Simulation summary

Formula, Space group, Method, Computed E_g [eV], measured
tetragonal Ag3InGa20S32, I-42m, HSE06, 1.33, -
Ta18MoGe11, C2, r2SCAN, 0.00, -
wurtzstannite Cu2ZnGeS4, -, DD-r²SCANH with spin-orbit coupling, 1.80, band gap 2.2 eV (orthorhombic)
hexagonal Tl4Au6Se5, P-62c, r²SCANh, 1.78, -
monoclinic La2(CN2)3, C2/m, DD-r²SCANH with spin-orbit coupling, 4.63, -
tetragonal K2CaH4, I4/mmm, an optimally tuned hybrid, 6.45, -
tetragonal La2Ni3IrSn4, P4mm, r2SCAN, 0.00, -
Aurivillius-phase CaBi2Ta2O9, Cmc21, HSE06, 4.21, -
monoclinic LiAgGa2S4, Pc, HSE06, 3.28, -
cubic ordered MgTe0.25Se0.75, P-43m, DD-r²SCANH with spin-orbit coupling, 3.66, -
cubic Ti3Nb13, Pm-3m, r2SCAN, 0.00, -
triclinic Lu12Y11NbO26(O2)11, P1, r2SCAN, 3.13, -
orthorhombic CuMnGaS3, C2221, HSE06, 2.63, -
CaHf3N4, R-3m, r2SCAN, 0.00, -
monoclinic K2Ga4O7, P21/c, r²SCAN+rVV10, 3.23, -
La3Sn, Pm-3m, r²SCAN+rVV10, 0.00, -
trigonal Na6Sr18CdRu5O36, P-3, HSE06, 0.00, -
monoclinic LiSnTe2, C2/c, r2SCAN, 0.00, -
monoclinic Cu2MgSiSeS3, Cm, an optimally tuned hybrid with spin-orbit coupling, 3.00, -
monoclinic Pb2Ti3O8, C2/m, HSE06, 2.81, -
monoclinic ordered Cd0.6Zn0.4Te0.2Se0.8, C2, HSE06, 1.69, -
tetragonal Zr2TcIn, P4/mmm, r2SCAN, 0.00, -
ZrCuSiAs-type LaMnAsO, -, r²SCANh, 1.75, "band gap 1.07 eV (tetragonal, ceramic, DC resistivity)"
I-Cu2MoS4, I-42m, DD-r²SCANH with spin-orbit coupling, 2.10, -